Calculated properties

Experiment gives Au2HfIn (Fm-3m) a volume of 17.28 Å³/atom (diffraction). Calculations on Au₂HfIn (space group Fm3̄m) with GGA-PBE yield a cell volume per atom of 19.6 Å^3/atom.
With r²SCAN, we obtain for a (111)-oriented surface of langbeinite (sulfate of potash magnesia) a surface formation energy of 0.74 J m⁻².
With r2SCAN, we obtain for CuGaSe₂:Be (N_Be = 10^19 cm⁻³, T_growth = 880 °C, anion share = 0.62, Cu share = 1) an E_A − E_V of 0.0408 eV and a μ − μ_sat of -0.539 eV.
With HSE (25% exact exchange in Si, 33% in Ge), we obtain for SiGe alloy (Ge fraction: 6%, dopant: B, doping level: 10^18.6/cm³, growth temperature: 900 °C) an E_A − E_V of 0.0271 eV.
Calculations on cubic CsPbBr3 (space group Pm-3m) with r2SCAN+rVV10 yield a ΔE_f of -1.46 eV/atom.
With PBEsol, we obtain for SiO2: α-quartz with 1 N added and 2 O removed, in charge state +1, structure 0be455 an energy change from the start of -1.12 eV.
Calculations on an AcNiGe₂(010) slab (space group Cmcm) (no spin) with r²SCAN yield a surface formation energy of 0.91 J m⁻².
With PBEsol, we obtain for Si: silicon with 2 P added and 1 Si removed, structure 9bf8d1 an energy change from the start of -0.40 eV.
Calculations on CaMg2Cl6 (space group P-31m) with DD-RSH-CAM yield an offset of the lowest direct gap above the band gap calculated with DD-RSH-CAM of 0.00 eV.
Calculations on BaSc₄Au₃Sn (space group P4/nmm) with r²SCAN yield a ΔE_f of -0.81 eV/atom.
With rev-vdW-DF2, we obtain for Zn₃WCl₁₂ (space group P3̄1m) a calculated density of 3.59 g/cm^3 and a formation energy ΔE_cp relative to the most competing phases of 19 meV atom⁻¹.
With GGA-PBE, we obtain for a Th₃Ir(100) slab (space group Pm3̄m) (remark: perhaps lowered by a distortion) a surface formation energy of 0.26 J m⁻².
Calculations on PbTiO₄ (space group P2₁/c) with r²SCAN yield a calculated density of 7.31 g/cm^3, a formation energy ΔE_cp relative to the most competing phases of 65 meV atom⁻¹ and a crystal binding energy relative to isolated atoms of 5.22 eV/atom.
With HSE06+D3, we obtain for ordered BeTe₀.₅Se₀.₅ (space group I4̄2d) a calculated energy gap of 2.82 eV.
With r²SCAN, we obtain for PbAlF₅ (space group C2/c) a cell volume per atom of 13.1 Å^3/atom.
Calculations on a CsPd₃Te₂(0001) slab (space group P3̄m1) with r2SCAN+rVV10 yield a surface formation energy of 0.49 J m⁻².